DFT results

Within r2SCAN, cubic thallium sulfide (TlS) in Fm3̄m is found to have an average volume per atom of 24.3 A^3/atom. Experimentally, TlS (I4/mcm) has a volume of 25.76 Å³/atom (diffraction). cubic titanium cobalt oxide (Ti₄Co₂O) in Fd3̄m (compare: mixture) was studied in BEEF-vdW, where its DFT formation energy E_form (BEEF-vdW) equals -1.015 eV per atom, its BEEF-vdW ensemble standard deviation of the formation energy equals 0.099 eV per atom, its spread of ΔE = E − E(competing-phase mixture) equals 17 meV/atom and its share of ensemble functionals that energetically favor it over the mixture of competing phases equals 94 %. BeGa2SiAs4 in I-4 was studied in r2SCAN, where its shear modulus G equals 55 GPa and its elastic modulus equals 134 GPa. Within r2SCAN, Ba2TiO4 in I4/mmm is found to have a formation energy from the elements of -3.28 eV per atom. In the lab, Ba2TiO4 (P21/c) shows a formation enthalpy of -2243 kJ/mol. Within G0W0 with spin-orbit coupling, trigonal lithium rhenium oxide (Li₄Re₂O₉) in P3̄c1 is found to have a calculated band gap Eg of 4.59 eV. Within HSE06 with spin–orbit coupling, In0.3125Ga0.6875As0.125Sb0.875/In0.5Al0.5As0.5Sb0.5 on GaSb(001) is found to have a CBM of the second layer relative to the first layer of 0.203 eV, a VBM of the first layer relative to the second layer of 0.498 eV, a calculated band gap of the first layer of 0.333 eV and a calculated band gap of the second layer of 1.03 eV. Within a dielectric-dependent hybrid with spin–orbit coupling, the β-Al₀.₂₅In₀.₂₅Ga₁.₅O₃/β-Al₁.₅In₀.₂₅Ga₀.₂₅O₃ interface, strained to β-Al₁.₅In₀.₂₅Ga₀.₂₅O₃ (010) is found to have a CBM of the second layer relative to the first layer of 1.02 eV, a calculated band gap of the first layer of 5.08 eV and a calculated band gap of the second layer of 6.36 eV. Within r2SCAN+rVV10, C2/m NiPS3(001) on P63/mmc K3P(10-10) is found to have an interfacial work of separation of 0.472 J m-2, a minimum atom–atom distance between film and substrate of 3.08 angstrom and an interfacial dipole energy of 2.77 eV.